Calculated properties

AM05 gives Heusler Pd2TiSn (Fm-3m) a lattice parameter a of 6.372 Å. Experimentally, it has a = 6.335 Å (cubic MnCu2Al-type full Heusler, 300 K, powder XRD).
GGA-PBEsol gives α-SnO a lattice parameter a of 3.805 Å and a lattice parameter c of 4.749 Å. As measured, it has a = 3.796 Å (litharge type (B10)).
GGA-PBE gives ErSi (#63) a lattice parameter a of 4.230 Å, a lattice constant b of 10.439 Å and a lattice parameter c of 3.803 Å. In experiments on it, a = 4.19, b = 10.35, c = 3.78 Å (diffraction, on the paper's own axes).
LDA gives K2ZnSn2Se6 (P4/ncc) a lattice parameter a of 7.939 Å and a lattice parameter c of 19.223 Å. In experiments on it, a = 8.151, c = 19.57 Å (293 K, diffraction).
SCAN gives defect chalcopyrite CdIn2Te4 (#82) a lattice parameter a of 6.326 Å and a lattice parameter c of 12.540 Å. Experimentally, it has a = 6.205, c = 12.4 Å (thiogallate).
HSE06+D3 gives B1 HfC a lattice parameter a of 4.599 Å. Experiment gives it a = 4.644 Å (NaCl type).
optB88-vdW predicts that KSb5S8 (#7) has a lattice parameter a of 8.334 Å, a lattice constant b of 19.557 Å, a lattice parameter c of 12.146 Å and an interaxial angle β of 131.78 degrees.
r²SCAN predicts that rock-salt ScN has a lattice parameter a of 4.498 Å. Measurements on it find a = 4.509 Å (diffraction).
LAK gives Ni3Sn-type LaAl3 (P63/mmc) a lattice parameter a of 6.798 Å and a lattice parameter c of 4.572 Å. In the lab, it shows a = 6.667, c = 4.616 Å (hexagonal, precipitate in Ti alloy).
PBE0 gives Ni3Si (#221) a lattice parameter a of 3.459 Å. Measurements on it find a = 3.504 Å (Cu3Au type).
MS2 gives B2 YAu (#221) a lattice parameter a of 3.570 Å. Experimentally, it has a = 3.559 Å (CsCl type, 298 K).
AM05 gives A15 V3Ir a lattice parameter a of 4.723 Å. Experiment gives it a = 4.788 Å (experimental value quoted from ICSD 104591).
optB88-vdW predicts that LuFe2O4 (R-3m) has a lattice parameter a of 3.415 Å and a lattice parameter c of 25.249 Å. Experimentally, LuFe2O4 (R-3m) has a = 3.441, c = 25.28 Å (diffraction).
B3LYP gives HgIn2S4 thiospinel a lattice parameter a of 11.106 Å. As measured, it has a = 10.83 Å (spinel).
vdW-DF-cx gives monoclinic Ga2O3 a lattice parameter a of 12.299 Å, a lattice constant b of 3.058 Å, a lattice parameter c of 5.832 Å and an interaxial angle β of 103.77 degrees. Experimentally, it has a = 4.982, c = 13.433 Å (298 K, on the paper's own axes).
PBE0 gives C-type La2O3 a lattice parameter a of 11.349 Å. As measured, it has a = 11.327 Å (cubic).
BLYP gives spinel CuRh2S4 (Fd-3m) a lattice parameter a of 10.077 Å. Experiment gives CuRh2S4 (Fd-3m) a = 9.72 Å (spinel).
OFR2 gives skutterudite IrAs3 a lattice parameter a of 8.488 Å. As measured, it has a = 8.469 Å (skutterudite, 298 K).
AM05 gives cubic BaSnO3 (Pm-3m) a lattice parameter a of 4.127 Å. Measurements on it find a = 4.116 Å (cubic perovskite).
r²SCAN+rVV10 gives γ'-MoC (P63/mmc) a lattice parameter a of 3.010 Å and a lattice parameter c of 10.605 Å. Experimentally, MoC (P63/mmc) has a = 2.932, c = 10.97 Å (γ′, hexagonal, x-ray diffraction).
GGA-PBEsol predicts that CeB6 (#221) has a lattice parameter a of 4.090 Å. Experimentally, it has a = 4.13 Å (D2_1 (CaB6 type)).
vdW-DF-cx predicts that In(OH)3 (#148) has a lattice parameter a of 11.291 Å and a lattice parameter c of 6.842 Å.
GGA-PBE gives CsCl-type ScRh a lattice parameter a of 3.229 Å. In experiments on ScRh (Pm-3m), a = 3.206 Å (experimental lattice constant quoted from earlier work).
optB88-vdW predicts that CdI2-type MgI2 has a lattice parameter a of 4.180 Å and a lattice parameter c of 6.871 Å. As measured, MgI2 (P-3m1) has a = 4.14 Å (CdI2 type).